1. CaRuO4 (space group I41/amd), -2% biaxial strain in the (001) plane: DFT-r2SCAN mean atomic volume 14 Å³ per atom
2. 4H-SZn (space group P6_3mc), +1% uniaxial strain parallel to [0001]: SevenNet-l3i5 (machine-learned potential) mean atomic volume 20 Å³ per atom [measured: unstrained SZn (4-layer polytype, P63mc): volume = 19.81 Å³/atom (diffraction)]
3. KRbLiHgF6 (space group P4/nmm): SevenNet-0 (machine-learned potential) mean atomic volume 16 Å³ per atom
4. wurtzite-stannite Cu2Se4SiZn: DFT-HSE06 mean atomic volume 21 Å³ per atom
5. NbTe4 (space group P4/mcc), +2.25% uniaxial strain parallel to [001]: PET-OMAD-S+D3(BJ) (machine-learned potential) mean atomic volume 27 Å³ per atom [measured: unstrained NbTe4 (P4/mcc): volume = 27.67 Å³/atom (diffraction)]
6. AgAl2Ni (space group Fm-3m): PET-OMat-S (machine-learned potential) mean atomic volume 14 Å³ per atom
7. Al3Ni3RuTi (space group Amm2): DFT-PBEsol mean atomic volume 12 Å³ per atom
8. In3Al4As4Bi3 (space group R3m): DFT-r2SCAN mean atomic volume 29 Å³ per atom
9. N2Sc4Te3 (space group Pnma), +1.5% uniaxial strain parallel to [100]: DFT-HSE06 mean atomic volume 23 Å³ per atom
10. C3H5N9 (space group P-1): rVV10 mean atomic volume 10 Å³ per atom [measured: volume = 9.92 Å³/atom (150 K, diffraction)]
11. RuCo2Ni2Si10 (space group R3m), -1.2% uniaxial strain along [0001]: DFT-r2SCAN mean atomic volume 13 Å³ per atom
12. Cr2Ta3 (space group I4/mmm), biaxially strained by +1.2% in the (001) plane: DFT-r2SCAN mean atomic volume 16 Å³ per atom
13. FeSi (space group P2_1/c), -0.8% uniaxial strain parallel to [100]: CHGNet 0.3.0 (machine-learned potential) mean atomic volume 11 Å³ per atom
14. L21 AlCo2Nb, at p = 8 GPa: DFT-PBEsol mean atomic volume 12 Å³ per atom
15. Sc2SeTe2 (space group R-3m): rVV10 mean atomic volume 28 Å³ per atom
16. C2GaNb3 (space group P6_3/mmc): HSE03 mean atomic volume 13 Å³ per atom